1. Sc5Ge2(11-3) surface [C2/c, #15]: DFT (r2SCAN) E_surf 1.38 J m-2
2. Sr3Ta2O8 [R-3m, #166]: hybrid DFT (HSE06) theoretical minimum direct band gap 5.74 eV
3. CdAlSbS [R3m, #160]: r2SCAN's bands fitted to HSE06's (with spin-orbit coupling) Eg used (HSE06+SOC) 0.88 eV
4. LaMg2Bi2 [P-3m1]: r2SCAN, from the optical spectrum intraband plasma frequency 3.25 eV
5. Sr3Ga2As4 [C2/c], gap: own, wavelength: 1550, thickness: 500: r2SCAN with independent particles and r2SCANh's gap, where absorption reaches 1 per μm (remark: by direct transitions alone, 0.46 eV above the indirect gap) absorption onset (α = 1 μm⁻¹) 1.99 eV
6. KNa2GaO3 [Pnma]: r2SCANh formation energy per atom -1.82 eV atom⁻¹
7. Pd3Te2 [Cmcm]: DFT (r2SCAN) bulk modulus 115 GPa
8. RbZnTiOF5 [Imma]: hybrid DFT (HSE06) total magnetic moment per atom 0.00 Bohr magnetons per atom
9. CaRh3Ge7(01-12) surface [R-3c, #167]: r2SCAN+rVV10 E_surf 1.41 J m-2
10. ringwoodite (Mg2SiO4): r2SCAN+U total magnetic moment per atom 0.00 Bohr magnetons per atom
11. NbNi4Au [F-43m, #216]: the Boltzmann equation for a metal (on r2SCAN's electron-phonon coupling, with PBEsol's spin-orbit correction) electron mean free path λ at room temperature (r2SCAN, with any SOC correction) 7.0 nm, r2SCAN electron-phonon resistivity at room temperature, SOC-corrected where applicable 38.27 μΩ-cm, r2SCAN square-wire resistivity ρ (w = 8 nm, T = 300 K, any SOC correction included) 62.8 μΩ-cm, Drude momentum relaxation time of electrons at room temperature in r2SCAN, with any spin-orbit coupling correction included 28.2 fs, resistivity anisotropy ρ_max/ρ_min (r2SCAN, with any spin-orbit correction) 1.00, phonon-limited resistivity at room temperature along the most conductive direction (r2SCAN, with any spin-orbit correction) 38.27 μΩ-cm
12. SrPtSi [P213, #198]: DFT (r2SCAN) calculated density 7.49 g cm⁻³, E_hull (compound itself excluded from the hull) -153 meV/atom, cohesion energy 5.14 eV atom⁻¹, DOS at the Fermi level 0.17 per eV per atom
13. Hf2TiO6 [P42/mnm]: HSE06, with a core hole maximum O 1s XPS binding-energy difference ΔBE between sites (HSE06) 0.18 eV
14. Ta4Ga2C [P-3m1]: DFT (r2SCAN) atomic volume 15.7 A^3/atom
15. Hf7N8 [P-1, #2]: DFT (r2SCAN) current spin polarization P (majority minus minority) 0.00 %, minimum plasma frequency over all directions 4.12 eV, intraband plasma frequency maximised over crystal directions 5.60 eV, resistivity scaling figure of merit ρ0 × λ 15.8 10⁻¹⁶ Ω m², resistivity × electron MFP, best axis 12.4 10⁻¹⁶ Ω m², resistivity–mean free path product along the least favorable axis 20.4 10⁻¹⁶ Ω m²
16. Sb4Se3S3 [Pmc21, #26]: the Bethe-Salpeter equation for an X-ray absorption spectrum (on r2SCAN's bands) X-ray absorption cross section at the first maximum of the sulfur K edge from the Bethe–Salpeter equation 0.32 Mb
17. La7Ta3W4O30 [P-1, #2]: hybrid DFT (HSE06) theoretical minimum direct band gap 5.03 eV, calculated density 7.82 g cm⁻³, E_hull (compound itself excluded from the hull) 1 meV/atom
18. AgPtPS2 [Cmc21, #36]: HSE06+D3 atomic volume 17.6 A^3/atom
19. Gd3Tl7 [Cmmm, #65]: DFT (r2SCAN) calculated density 11.68 g cm⁻³, E_hull (compound itself excluded from the hull) 4 meV/atom, cohesion energy 3.00 eV atom⁻¹, DOS at the Fermi level 0.48 per eV per atom
20. CdZn4Se5 [I-4, #82]: hybrid DFT (HSE06) theoretical bandgap 2.18 eV; vs measured: Cd0.2Zn0.8Se (alloy, zincblende, F-43m): band gap = 2.37 eV (film, 300 K, spectroscopic ellipsometry)
21. InGeSe3 [R-3, #148]: DFT (r2SCAN) total magnetic moment per atom 0.00 Bohr magnetons per atom
22. SrLa2O4 [Cmce, #64]: HSE06 with spin-orbit coupling where it matters, at 300 K HSE06 density-of-states hole mass mdh 1.64 mₑ
23. Ba4BiAsO [I4mm, #107]: HSE06, with r2SCAN's spin-orbit correction theoretical photodiode band gap 0.75 eV
24. PrGeO(10-14) surface [R-3m, #166]: DFT (r2SCAN) E_surf 0.78 J m-2
25. Ta4NiAl [P4/mcc, #124]: DFT (r2SCAN) bulk modulus 204 GPa
26. Hf2GaN [P63/mmc, #194]: DFT (r2SCAN) atomic volume 15.3 A^3/atom
27. CuMgInTe3 [C2221, #20]: DFT (r2SCAN) calculated density 5.15 g cm⁻³, E_hull (compound itself excluded from the hull) 16 meV/atom, cohesion energy 3.05 eV atom⁻¹
28. ZnZrNb2O8 [P2, #3]: DFT (r2SCAN) atomic volume 11.7 A^3/atom
29. ZrTa3C4 [I4/mmm, #139]: DFT (r2SCAN) RMS Fermi velocity vF,rms 8.55 10⁵ m/s, plasma frequency along the a axis 7.33 eV, ωp (E ∥ b) 7.33 eV, plasma frequency for light polarized along c 6.15 eV
30. HgSb2 [P-3m1, #164]: r2SCAN+rVV10 atomic volume 28.7 A^3/atom
31. HfTaRe2 [Fm-3m, #225]: DFT (r2SCAN) bulk modulus 258 GPa
32. SiS [Pnma, #62]: r2SCAN+rVV10 shear modulus of elasticity 30 GPa, tensile modulus 67 GPa